GeSc2 [P4/nmm, no. 129] by r²SCAN -> ρ_calc 4.362 g/cm^3, mean nearest-neighbor separation 2.824 Å, cell length a 4.073 Å, c lattice constant 7.461 Å, mean distance between the Sc site and its first-shell neighbors 2.892 Å
CHf2N [I41/amd, no. 141] by GGA-PBEsol -> phonon-limited basal-plane resistivity at 300 K 9.541 μΩ cm, ρ_ph(300 K) along c 15.15 μΩ cm, dimensionless electron–phonon coupling λ_el-ph 0.379, 300 K electron mean free path 11.17 nm
LaAg5 [F-43m] by MN15-L -> density of states within about 0.2 eV of the Fermi energy 0.466 states/eV per atom
MoS8Te3 [R-3m, no. 166] by rVV10 -> calculated bandgap 0.0 eV
Hf2ZrN [Immm] by PET-OMat-S (machine-learned potential) -> average volume per atom 18 Å3/atom
CaLuS2 [P4/mmm] by GGA-PBEsol -> mean ρ_0 × λ over crystal directions 16.45 10⁻¹⁶ Ω m², (ρλ)_ab 16.01 10⁻¹⁶ Ω m², c-axis resistivity–mean free path product 17.41 10⁻¹⁶ Ω m², Poisson's ratio (Hill) 0.231, speed of sound (longitudinal, polycrystalline) 5.302 km s⁻¹, transverse wave speed c_T in a polycrystalline solid 3.134 km s⁻¹
AlCu2Ni [Pmm2, no. 25] by HSE -> calculated bandgap 0.0 eV
2H-copper(I) aluminate [P63/mmc, no. 194], +0.8% isotropic strain within the (10-10) plane by HSEsol (remark: without LO-TO splitting) -> highest optical phonon frequency at Γ 875 cm⁻¹ [observed: unstrained CuAlO2 (rhombohedral delafossite, R-3m): highest zone-centre phonon 767.2 cm⁻¹ (Raman spectroscopy)]
NiRhTa [P63/mmc, no. 194] by SCAN+rVV10 (remark: doubtful) -> density of states within about 0.2 eV of the Fermi energy 0.324 states/eV per atom
Ge3N8PbSi2 [R-3m, no. 166] by PET-OMat-S (machine-learned potential) -> formation energy from the elements 0.1 eV atom⁻¹
BiOSbSr4 [I4mm, no. 107] by GGA-PBEsol -> average volume per atom 30 Å3/atom
Ag3SSe3V [R3m, no. 160] by PET-OMAD-S+D3(BJ) (machine-learned potential) -> polycrystalline shear modulus in the Voigt-Reuss-Hill approximation 10.65 GPa, VRH-averaged elastic modulus E 28.50 GPa, elastic constant C11 39.92 GPa, elastic constant C12 18.33 GPa, elastic constant C13 26.36 GPa, elastic constant C33 44.99 GPa
CsCl-type cobalt monosilicide [Pm-3m, no. 221], uniaxial [001] strain of -0.5% by PBEsol+SOC -> net magnetization 0.2 μ_B/atom
HgMn3S2Te2 [R3m, no. 160] by HSE (remark: not the ground state) -> calculated bandgap 0.6 eV
orthorhombic osmium diboride, pressurized to 6 GPa by HSE -> density of states within about 0.2 eV of the Fermi energy 0.132 states/eV per atom
PRu2Si [P4/mmm, no. 123] by rev-vdW-DF2 -> minimum optical phonon frequency ω_min at the Γ point (imaginary modes negative) 126.4 cm⁻¹
I2LiO4Sb3 [Amm2, no. 38] by r²SCAN (remark: without LO-TO splitting) -> highest optical phonon frequency at Γ 520 cm⁻¹
Ca3LiO4Tl [Cm, no. 8] by r²SCAN -> formation energy from the elements -2.4 eV atom⁻¹
BaCa2I6 [P-31m, no. 162] by r²SCAN -> average volume per atom 46 Å3/atom
GaInPdRu [Pmmm, no. 47] by GGA-PBEsol -> minimum optical phonon frequency ω_min at the Γ point (imaginary modes negative) 87.78 cm⁻¹, dimensionless electron–phonon coupling λ_el-ph 0.437, 300 K electron mean free path 9.735 nm
NaCd2GaSe2S2 [Fmm2] by GGA-PBEsol -> hole effective mass (harmonic mean over directions) 0.365 m_0, polycrystalline shear modulus in the Voigt-Reuss-Hill approximation 13.67 GPa, VRH-averaged elastic modulus E 37.20 GPa, Γ-point frequency of the computational cell's topmost phonon branch 337.9 cm⁻¹, mixing energy relative to NaCd2GaS4 and NaCd2GaSe4 in the I-42m structure 3.532 meV atom⁻¹, Poisson's ratio (Hill) 0.361
antiperovskite InNTi3, -2% isotropic strain within the (001) plane by vdW-DF3-opt1 -> mean in-plane stress σ_∥ (positive = tensile) -2.779 GPa
Ca2Ga4Sr [Immm, no. 71], +1.2% isotropic strain within the (001) plane by HSE (remark: doubtful: differences from other cells or methods may come from unequal k-meshes, smearings or other settings; without LO-TO splitting) -> highest optical phonon frequency at Γ 206 cm⁻¹
AgCs2Se4Ta [Fddd, no. 70], ε = +2% along [010], all other strain components zero by GGA-PBEsol -> mean nearest-neighbor separation 2.748 Å, shortest bond length from Ag to its first coordination sphere 2.618 Å, d_max from Ag to its first coordination shell 2.618 Å
F8MoOW [Cm, no. 8] by rVV10 -> net magnetization 0.2 μ_B/atom
In3Ti [I4/mmm, no. 139] by PET-MAD-S 1.6 (machine-learned potential) -> polycrystalline shear modulus in the Voigt-Reuss-Hill approximation 40.30 GPa, VRH-averaged elastic modulus E 101.7 GPa, elastic constant C11 121.6 GPa, elastic constant C12 61.64 GPa, elastic constant C13 37.31 GPa, elastic constant C33 124.6 GPa
barium platinate [Cmcm, no. 63], at the lattice parameters of SrPtO3 by r²SCAN -> calculated bandgap 1.0 eV
BHg2LiSe4 [I-4, no. 82], -1.5% isotropic strain within the (001) plane by PET-MAD-S 1.6 (machine-learned potential) -> minimum optical phonon frequency ω_min at the Γ point (imaginary modes negative) 31.46 cm⁻¹
ordered ZnSe0.25S0.5Te0.25 [I-4, no. 82], +2% isotropic strain within the (100) plane by LDA -> calculated bandgap 1.2 eV
GaNZr2 [R3m, no. 160] by MACE-MPA-0 (machine-learned potential) (remark: without LO-TO splitting) -> highest optical phonon frequency at Γ 396 cm⁻¹
ordered Al0.75Ga0.25Te0.5Se0.25S0.25 [Cm, no. 8] by r²SCAN+D3(BJ) -> ρ_calc 3.891 g/cm^3, mean nearest-neighbor separation 2.454 Å, cell length a 17.27 Å, b 3.876 Å, c lattice constant 6.681 Å, conventional unit-cell parameter β 99.41 deg
InNaSe2 [P-3m1, no. 164] by r²SCAN -> ε_∞ (isotropic average) 6.533, zero-frequency electronic refractive index (directional average) 2.556